DFT results

formula, space group, case, measured, theory, remark, result
Mg2GeSiN4, Pmn21, copper substituting for silicon, -, "the study of a defect (r²SCAN, against HSE06's band edges)", -, "energy of formation of the defect with the Fermi energy at the gap centre, in the growth limit that favours it 4.62 eV"
GaZn2O2N, Cmc21, interstitial carbon atom, -, "the study of a defect (r²SCAN, against HSE06's band edges)", -, "energy of formation of the defect with the Fermi energy at the gap centre, in the growth limit that favours it 2.82 eV; interstitial E_f at EF = Eg/2 (elemental chemical potential) 2.82 eV"
ScGe2 (scandium digermanide), Cmcm, -, "band gap = 0 eV (a metal, no gap)", DFT (r2SCAN), -, calculated band-gap energy 0.0 eV
Pd14AgSb, P4/mmm, interstitial H, -, BEEF-vdW, in a cell of 16 atoms, binding energy of an extra hydrogen atom to the host lattice -0.05 eV; relaxation volume Ω_rel of an interstitial hydrogen atom 4.0 Å3